Simulation summary

Compound; Space group; System; Functional; Result; observed
B₄N₃P; P3m1; -; PET-OMat-S (machine-learned potential); "elastic constant C44 216.9 GPa; Poisson's ratio (Hill average) 0.323; Vickers hardness (empirical estimate) 15.74 GPa"; -
NbB2; Pmmn; -; DFT-HSE06; formation energy -0.28 eV per atom; NbB2 (P6/mmm): formation enthalpy -251 kJ/mol
4H-CSi; P6₃mc; (101̄0) biaxial strain, ε = +1%; DFT-r2SCAN; theoretical band gap 2.46 eV; unstrained CSi (4-layer polytype, P63mc): band gap 3.27 eV (optical)
AlFeO₂Sr₆; Fm3̄m; -0.5% strain applied along the [111] axis; BEEF-vdW; theoretical band gap 0.00 eV; -
Zn3Al3SbAs2Se3; Cm; -; DFT-PBEsol; volume 23.6 Å³ per atom; -
ZnZr₃; Pm3̄n; -; TPSS; density of states within about 0.2 eV of the Fermi level 0.886 states/eV per atom; -
LiS; P-6m2; -; DFT (LDA); volume 15.9 Å³ per atom; -
Cu3Sn2S2; R-3m; -; DFT-PBEsol; bulk modulus 64 GPa; -